DFT results

ordered Sn₀.₅Si₀.₅O₂ [P6₃]; MACE-MPA-0 (machine-learned potential); V/N 20 A^3/atom
Pt2GeSi [Pmc21], +0.75% biaxial strain in the (001) plane; DFT-PBE; maximum first-shell bond length around platinum 3.014 Å; strain perpendicular to the (001) plane -0.734 %
Cr2 Ni1 Zn1 [P4/mmm]; DFT-PBEsol (remark: not the ground state); electronic DOS in a window of about ±0.2 eV centered on the Fermi energy 1.234 states/eV per atom; mean carrier speed at the Fermi energy 2.196 10⁵ m/s; spin polarization near the Fermi level 12.54 %; maximum site-projected spin moment 1.969 μ_B
As2 Co1 Mn1 Sb2 [Pm]; MACE-MPA-0 (machine-learned potential) (remark: without LO-TO splitting); highest phonon wavenumber at q = 0 (without LO–TO splitting) 254 cm⁻¹
Ba2CoMoO6 [Fm-3m], at 4.5 GPa; DFT-PBE; electronic DOS in a window of about ±0.2 eV centered on the Fermi energy 0.446 states/eV per atom; spin polarization near the Fermi level -99.72 %; maximum site-projected spin moment 2.590 μ_B [experiment: Ba2CoMoO6 (Fm-3m) at ambient pressure: ordered moment 2 μB (for Co, 4 K, neutron diffraction)]
C1 N1 Nb1 Zr1 [P4/mmm], (001) biaxial strain, ε = +1.2%; DFT-PBE; electronic DOS in a window of about ±0.2 eV centered on the Fermi energy 0.364 states/eV per atom; mean carrier speed at the Fermi energy 7.823 10⁵ m/s
Cl1 In2 Sb1 [Pmn2₁], uniaxial strain ∥ [010]: -2%; DFT-PBEsol; V/N 28 A^3/atom
orthorhombic ZnGeN2 [Pna21], -3% biaxial strain in the (001) plane; DFT-PBEsol; lattice constant a 5.295 Å; cell length b 6.228 Å; lattice constant c 5.281 Å; density ρ 6.333 g/cm3; mean NN distance 1.879 Å; shortest Zn nearest-neighbour distance 1.977 Å [experiment: ZnGeN2 (Pna21): a = 5.467, b = 6.446, c = 5.191 Å (powder XRD, on the paper's own axes)]
As1 Ga1 Mo1 [I4mm], (110) biaxial strain, ε = -1.6%; PW91; electronic DOS in a window of about ±0.2 eV centered on the Fermi energy 0.199 states/eV per atom; mean carrier speed at the Fermi energy 3.527 10⁵ m/s
GeSi4C5 [I-4m2]; DFT (r2SCAN) (remark: doubtful); conduction-band effective mass 0.29 m0
wurtzite MgTe, (10-10) biaxial strain, ε = -3%; DFT-PBE; conduction-band effective mass 0.17 m0
ordered Cd₀.₅Hg₀.₅Se₀.₂₅Te₀.₇₅ [R3m], (0001) biaxial strain, ε = +1.5%; DFT (r2SCAN); strain perpendicular to the (0001) plane -1.263 %